Benchmark for YbOCl (R-3m)

### Formation energy
| source | value | notes |
|---|---|---|
| r²SCAN+rVV10 | -3.15 eV/atom | calculated |
| DFT-r2SCAN | -3.067 eV/atom | calculated |
| experiment | -954.6 kJ/mol, or -3.298 eV/atom | formation enthalpy, powder, 298 K, oxide melt drop solution calorimetry |

### Lattice constant a
| source | value | notes |
|---|---|---|
| HSE06+D3 | 3.684 Å | calculated |
| experiment | 3.726 Å | SmSI type |

### Net moment
| source | value | notes |
|---|---|---|
| r²SCAN+rVV10 | 0.333 μB/atom | calculated |
| experiment | 0.5333 μB | saturation moment per atom, layered trigonal R-3m, single crystal, in a saturating field, along c, 1.8 K, vibrating sample magnetometry |